Simulation summary

At the SevenNet-l3i5+D3(BJ) (machine-learned potential) level, orthorhombic carbon bisulfide (CS2) (Pbcn, orthorhombic) shows an atomic volume of 26.7 Å3/atom. At the HSE06 level, Cu3AuZn (C2/c) shows an atomic volume of 13.6 Å3/atom. According to r2SCAN, tetragonal Ta-Hf compound Ta5Hf2 (I4/mmm, tetragonal) has an atomic volume of 19.3 Å3/atom. In experiments on Ca2In (Pnma), the volume is 32.53 Å³/atom (diffraction). At the r2SCAN level, orthorhombic Ca-In compound Ca2In (Pnma, orthorhombic) shows an atomic volume of 32.2 Å3/atom. When WO3 (P4/nmm) is measured, the volume is 13.83 Å³/atom (diffraction). According to SevenNet-0 (machine-learned potential), monoclinic tungstia (WO3) (P2_1/c, monoclinic) has an atomic volume of 14.3 Å3/atom. At the PBEsol level, monoclinic Mg-Cd-Sc-In compound MgCd2Sc6In3 (C2/m, monoclinic) shows an atomic volume of 21.5 Å3/atom. According to rev-vdW-DF2, orthorhombic In3B3N4P2 (Amm2, orthorhombic) has an atomic volume of 15.6 Å3/atom. Experimentally, Ca3GeO (Pm-3m) has a volume of 21.14 Å³/atom (diffraction). At the PBEsol level, orthorhombic Ca3GeO (Imma, orthorhombic) shows an atomic volume of 20.4 Å3/atom. At the PET-MAD-S 1.6 (machine-learned potential) level, LiScTaCoCu2Al3 (Pm) (-1.6% biaxial strain in the (001) plane) shows an atomic volume of 14.8 Å3/atom. At the SevenNet-0 (machine-learned potential) level, ZrTiNi2Ge2 (Pmn21) shows an atomic volume of 15.0 Å3/atom. As measured, unstrained Cu3AsS4 (Pmn21) has a volume of 18.27 Å³/atom (diffraction). At the PET-OMAD-S (machine-learned potential) level, tetragonal Cu3AsS4 (I-42m, tetragonal) ((100)-plane biaxial strain: +1.2%) shows an atomic volume of 17.9 Å3/atom. According to PET-OMat-S (machine-learned potential), rhombohedral Ge3Si4C3 (R3m, rhombohedral) (under 4.5 GPa) has an atomic volume of 14.6 Å3/atom.